Simulation summary

PET-OMat-S (machine-learned potential) predicts that Li₂MgThTe₄ (P2/m) (remark: without LO-TO splitting) has a highest Γ-point phonon frequency of 230 cm^-1. rev-vdW-DF2 predicts that Ba₂CuPtGe₆ (Amm2) has an E_form of -0.50 eV atom⁻¹. PBEsol predicts that ScAuAg (I4mm) has a C13 of 86.23 GPa, a C33 of 219.8 GPa, a C44 of 59.50 GPa, a Drude plasma energy ħω_p averaged over directions of 4.431 eV, an intraband plasma frequency ωp (E ∥ ab) of 4.612 eV and a Drude plasma energy ħω_p along the c axis of 4.043 eV. HSE06 predicts that ordered AlP₀.₂₅As₀.₇₅ (P4̄m2) (under biaxial strain of +2% in the (001) plane) has a calculated bandgap of 1.93 eV. PBEsol gives ordered Sn₀.₅Ge₀.₁₂₅Si₀.₃₇₅ (R3m) (sheared by +6.75% between the [11̄00] and [0001] axes) (remark: without LO-TO splitting) a highest Γ-point phonon frequency of 432 cm^-1. mTASK predicts that ordered ScSi₀.₅Ge₀.₅Se₃ (R3) has a CBM effective mass of 0.78 m₀. PET-OMat-S (machine-learned potential) gives Hf₂TiCoV₄Ge₄ (Amm2) (under 15 GPa) a frequency of the lowest Γ-point optical mode (negative values denote imaginary frequencies) of 72.75 cm^-1. vdW-DF3-opt2 predicts that PbCdO2 (Pnma) (at 8 GPa) has a cell volume per atom of 14.9 Å3/atom. N12 predicts that ordered In₀.₅Ga₀.₅N (R3̄m) (under biaxial strain of -0.8% in the (101̄0) plane) has a cell volume per atom of 10.7 Å3/atom. mBJ predicts that Ga2SeTe2 (Imm2) (at 4 GPa) has a calculated direct band gap of 1.607 eV. When Ga2SeTe2 (defect zincblende, vacancies without long-range order, F-43m) at ambient pressure is measured, the band gap is 1.27 eV (optical transmission and reflectance). r2SCAN predicts that Mg₃Ti₂ (R3̄m) (at the lattice parameters of Mg₃Hf₂) has a near-Fermi-level density of states (DOS, window half-width ≈ 0.2 eV) of 0.724 states/eV per atom. r2SCAN gives Zn₂SnSeS₃ (Cm) a cell volume per atom of 23.4 Å3/atom. PBEsol gives Ag₂SbAlTe₄ (I4̄) (remark: doubtful: the cell is unstable against strain in DFT) a C11 of 52.05 GPa, a C12 of 40.11 GPa, a C13 of 40.39 GPa, a C33 of 53.60 GPa and a C44 of -13.54 GPa. PBE0 gives LiOH (Ama2) a cell volume per atom of 7.7 Å3/atom. Experiment gives LiOH (P4/nmm) a volume of 9.08 Å³/atom (diffraction). PBEsol+SOC gives TaIrRhNi (Pmmm) (on the lattice of HfIrRhNi) a near-Fermi-level density of states (DOS, window half-width ≈ 0.2 eV) of 0.837 states/eV per atom, a maximum spin magnetic moment on a single atom of 0.096 Bohr magnetons and a largest absolute orbital contribution to an atom's magnetic moment of 0.009 Bohr magnetons. PBEsol predicts that VNiC (P6̄2m) (at the lattice parameters of TiNiC) has a near-Fermi-level density of states (DOS, window half-width ≈ 0.2 eV) of 0.895 states/eV per atom, an electron spin polarization in an energy window around EF of 10.39 % and a maximum spin magnetic moment on a single atom of 0.175 Bohr magnetons. r2SCAN gives scheelite-type YVO₄ (under biaxial strain of -2% in the (100) plane) a strain energy Es of 6.832 meV per atom and a half-trace of the in-plane stress tensor (compression negative) of -4.675 GPa. LDA+SOC predicts that Pt (P63/mmc) (remark: without LO-TO splitting) has a highest Γ-point phonon frequency of 194 cm^-1. r2SCAN+SOC predicts that HfTi₂CN (Imm2) has a cell volume per atom of 12.7 Å3/atom. PET-OMAD-S (machine-learned potential) gives AlInSSe₂ (Cc) a compression modulus of 24 GPa. HSE06 predicts that PbAgO₂ (P4/mmm) has a calculated bandgap of 0.00 eV. optPBE-vdW gives ScMgPt₂Al (I4̄m2) a cell volume per atom of 18.3 Å3/atom. LDA predicts that K₄GaI₅ (I4) has a calculated direct band gap of 3.072 eV. r2SCAN+SOC predicts that Sn₂GePb₅ (Cmm2) has an E_form of 0.14 eV atom⁻¹.